Computed values

Within Tersoff (force field), ordered Ge0.7Si0.3 (R3m) (biaxially strained by +0.8% in the (11-20) plane) (remark: without LO-TO splitting) is found to have a top optical phonon of 489 cm-1.

ZnSnBi2 (I-42d) (-1.5% uniaxial strain along [001]) was studied in PBEsol (remark: without LO-TO splitting), where its top optical phonon equals 170 cm-1.

Within PET-OMat-S+D3(BJ) (machine-learned potential), BaCsSb (P4/nmm) (remark: without LO-TO splitting) is found to have a top optical phonon of 108 cm-1.

CoNi3 (R-3m) (+0.8% biaxial strain in the (0001) plane) was studied in r2SCAN (remark: without LO-TO splitting), where its top optical phonon equals 301 cm-1.

Mo3WS6Te2 (P3m1) was studied in rVV10 (remark: without LO-TO splitting), where its top optical phonon equals 430 cm-1.

CrNb5 (Cmmm) was studied in PBEsol (remark: without LO-TO splitting), where its top optical phonon equals 246 cm-1.

Within r2SCAN, Ge2Si5C (Pmm2) (remark: without LO-TO splitting) is found to have a top optical phonon of 715 cm-1.

Within r2SCAN, Mo2CaO5 (P21/m) (remark: without LO-TO splitting) is found to have a top optical phonon of 852 cm-1.

Within SevenNet-l3i5 (machine-learned potential), Heusler SnPd2Hf (Fm-3m) (biaxially strained by -0.8% in the (001) plane) (remark: without LO-TO splitting) is found to have a top optical phonon of 148 cm-1.

In2O3 (indium sesquioxide) (C2/m) was studied in PBEsol (remark: without LO-TO splitting), where its top optical phonon equals 625 cm-1. In experiments on In2O3 (Ia-3), the highest zone-centre phonon is 636 cm⁻¹ (at 10 K, by Raman spectroscopy, on a single crystal).

Within PBEsol, BeTe (beryllium telluride) (F-43m) (remark: without LO-TO splitting) is found to have a top optical phonon of 471 cm-1. When BeTe (F-43m) is measured, the highest zone-centre phonon is 461 cm⁻¹ (film, Raman scattering).

Within r2SCAN, Ba2GeTe2F2 (P-4m2) (remark: without LO-TO splitting) is found to have a top optical phonon of 248 cm-1.

Within r2SCAN, MgLiCsS2 (C2/m) (remark: without LO-TO splitting) is found to have a top optical phonon of 419 cm-1.

Within HSE06, Ag3P (silver(I) phosphide) (Pmmn) (remark: without LO-TO splitting) is found to have a top optical phonon of 196 cm-1.

Within PBEsol, MgSc2SnO6 (R3) (at 12 GPa) (remark: without LO-TO splitting) is found to have a top optical phonon of 684 cm-1.

Within MACE-MPA-0 (machine-learned potential), InAuNi (Imma) (uniaxial strain ∥ [010]: +3%, transverse dimensions constant) (remark: without LO-TO splitting) is found to have a top optical phonon of 197 cm-1.